DFT results

* N4PbSi2 (P2_1/m, No. 11): PET-OMAD-S (machine-learned potential) (remark: without LO-TO splitting) maximum zone-center phonon frequency (no LO-TO splitting) 995 cm⁻¹
* CdFMgN (P3m1, No. 156), at a pressure of 1.5 GPa: LDA (remark: doubtful; without LO-TO splitting) maximum zone-center phonon frequency (no LO-TO splitting) 575 cm⁻¹
* Si7Sn (P-43m, No. 215), (001) biaxial strain, ε = +0.5%: PBE (remark: without LO-TO splitting) maximum zone-center phonon frequency (no LO-TO splitting) 467 cm⁻¹
* Ag3SBr (R32): LDA (remark: without LO-TO splitting) maximum zone-center phonon frequency (no LO-TO splitting) 303 cm⁻¹
* AlAs3InSb (Imm2, No. 44): PET-OMAD-S (machine-learned potential) (remark: without LO-TO splitting) maximum zone-center phonon frequency (no LO-TO splitting) 318 cm⁻¹
* Rb2PtC2 (P-3m1): LDA (remark: without LO-TO splitting) maximum zone-center phonon frequency (no LO-TO splitting) 1812 cm⁻¹; vs lab value: highest zone-centre phonon 1833 cm⁻¹ (powder, Raman)
* Al2AsBi (R3m, No. 160): PET-OMAD-S (machine-learned potential) (remark: without LO-TO splitting) maximum zone-center phonon frequency (no LO-TO splitting) 338 cm⁻¹
* tetragonal rutile tin dioxide, (001) biaxial strain, ε = +1%: PBE (remark: without LO-TO splitting) maximum zone-center phonon frequency (no LO-TO splitting) 691 cm⁻¹; vs lab value: unstrained SnO2 (rutile, P42/mnm): highest zone-centre phonon 782 cm⁻¹ (single crystal, B2g)
* zinc-blende GeSn: GFN1-xTB (tight binding) (remark: without LO-TO splitting) maximum zone-center phonon frequency (no LO-TO splitting) 229 cm⁻¹
* tungsten trioxide (Pm-3m, No. 221), -2.4% strain applied along the [111] axis: r²SCAN (remark: without LO-TO splitting) maximum zone-center phonon frequency (no LO-TO splitting) 612 cm⁻¹
* Ti2Ag (I4/mmm): r²SCAN (remark: without LO-TO splitting) maximum zone-center phonon frequency (no LO-TO splitting) 294 cm⁻¹
* AlYO3 (P3m1): PBEsol (remark: without LO-TO splitting) maximum zone-center phonon frequency (no LO-TO splitting) 730 cm⁻¹
* C2Hf2NTi (P-3m1, No. 164): MACE-MPA-0 (machine-learned potential) (remark: without LO-TO splitting) maximum zone-center phonon frequency (no LO-TO splitting) 603 cm⁻¹
* Al2As5In4Sb (Cm, No. 8): PET-OMAD-S (machine-learned potential) (remark: without LO-TO splitting) maximum zone-center phonon frequency (no LO-TO splitting) 343 cm⁻¹
* AlInSb2 (P3m1, No. 156), +0.75% strain applied along the [11-20] axis: PBEsol (remark: without LO-TO splitting) maximum zone-center phonon frequency (no LO-TO splitting) 304 cm⁻¹
* Sr2HfPbO6 (Amm2): MACE-MPA-0 (machine-learned potential) (remark: without LO-TO splitting) maximum zone-center phonon frequency (no LO-TO splitting) 699 cm⁻¹
* CsCl-type CdSr: PBEsol+D3(BJ) (remark: without LO-TO splitting) maximum zone-center phonon frequency (no LO-TO splitting) 118 cm⁻¹
* Cd4Se3Te (P3m1, No. 156), +1.5% strain applied along the [0001] axis: bond-order (force field) (remark: without LO-TO splitting) maximum zone-center phonon frequency (no LO-TO splitting) 219 cm⁻¹
* HfN8Si5 (I-4, No. 82): PET-MAD-S 1.6 (machine-learned potential) (remark: without LO-TO splitting) maximum zone-center phonon frequency (no LO-TO splitting) 986 cm⁻¹
* Ga3InS2Se2 (P3m1, No. 156), -1.5% strain applied along the [1-100] axis: MACE-MPA-0+D3(BJ) (machine-learned potential) (remark: without LO-TO splitting) maximum zone-center phonon frequency (no LO-TO splitting) 315 cm⁻¹
* FePt9 (P-6m2, No. 187): EAM (force field) (remark: without LO-TO splitting) maximum zone-center phonon frequency (no LO-TO splitting) 251 cm⁻¹
* gray tin (tin): PET-MAD-S 1.6 (machine-learned potential) (remark: without LO-TO splitting) maximum zone-center phonon frequency (no LO-TO splitting) 179 cm⁻¹; vs lab value: Sn (diamond cubic (alpha-Sn), Fd-3m): highest zone-centre phonon 198 cm⁻¹ (film, 300 K, Raman spectroscopy)
* MoS2Se2W (P-6m2, No. 187), (0001) biaxial strain, ε = +1.5%: GFN1-xTB (tight binding) (remark: doubtful: it relaxed to a cell whose proportions differ from the given one's by over 8%; without LO-TO splitting) maximum zone-center phonon frequency (no LO-TO splitting) 390 cm⁻¹
* PdTiZn2 (P4/mmm, No. 123): SevenNet-0 (machine-learned potential) (remark: doubtful: it relaxed to a cell whose proportions differ from the given one's by over 8%; without LO-TO splitting) maximum zone-center phonon frequency (no LO-TO splitting) 186 cm⁻¹
* GeSi (R-3m, No. 166), +1% strain applied along the [11-20] axis: Tersoff (force field) (remark: without LO-TO splitting) maximum zone-center phonon frequency (no LO-TO splitting) 504 cm⁻¹; vs lab value: Si0.5Ge0.5 (diamond-type random alloy, Fd-3m): highest zone-centre phonon 490 cm⁻¹ (film, 300 K, Raman scattering)
* cuprite cuprous oxide, (111) biaxial strain, ε = -1.2%: revPBE+D3 (remark: without LO-TO splitting) maximum zone-center phonon frequency (no LO-TO splitting) 627 cm⁻¹; vs lab value: unstrained Cu2O (cuprite, Pn-3m): highest zone-centre phonon 605 cm⁻¹ (single crystal, infrared reflectance with Kramers-Kronig transformation)
* anti-NiAs-type niobium nitride, (0001) biaxial strain, ε = -1%: PBEsol (remark: without LO-TO splitting) maximum zone-center phonon frequency (no LO-TO splitting) 671 cm⁻¹
* CoH3Pb (Cmcm, No. 63): r2SCAN+rVV10 (remark: without LO-TO splitting) maximum zone-center phonon frequency (no LO-TO splitting) 2336 cm⁻¹
* LaMg7 (P4/mmm, No. 123), +2% (001) biaxial strain, out-of-plane dimension fixed: PBEsol (remark: without LO-TO splitting) maximum zone-center phonon frequency (no LO-TO splitting) 226 cm⁻¹
* HfS4Sn (P2/m, No. 10), (100) biaxial strain, ε = +3%: PBE+D3(BJ) (remark: without LO-TO splitting) maximum zone-center phonon frequency (no LO-TO splitting) 311 cm⁻¹
* Na4SSe (P4/mmm, No. 123), (001) biaxial strain, ε = -2%: PBEsol (remark: without LO-TO splitting) maximum zone-center phonon frequency (no LO-TO splitting) 243 cm⁻¹
* Ag2NiSn (Fm-3m, No. 225): MACE-MPA-0 (machine-learned potential) (remark: without LO-TO splitting) maximum zone-center phonon frequency (no LO-TO splitting) 156 cm⁻¹